| Crystal | Functional | Volume [Å³/atom] | expt. |
|---|---|---|---|
| Cu3Au-type Ni3Mn | PBE | 11.5 | volume = 11.60 Å³/atom (diffraction) |